Simulation summary

FePt (Pm-3m); DFT (PBE) (remark: not the ground state); volume 14.3 Å³ per atom [observed: FePt (P4/mmm): volume 13.70 Å³/atom (diffraction)]
AlGa₂N₃ (P3m1, trigonal), -2% uniaxial strain along [11-20]; PET-OMat-S (machine-learned potential); volume 11.2 Å³ per atom
cubic SnCsI₃; DFT (PBE) (remark: doubtful: it includes the strain energy of another functional's geometry); energy of formation -1.05 eV per atom
Co₃IrSi₄ (R3, rhombohedral); GFN1-xTB (tight binding); lowest optical phonon at the zone centre (negative if imaginary) 124.6 cm⁻¹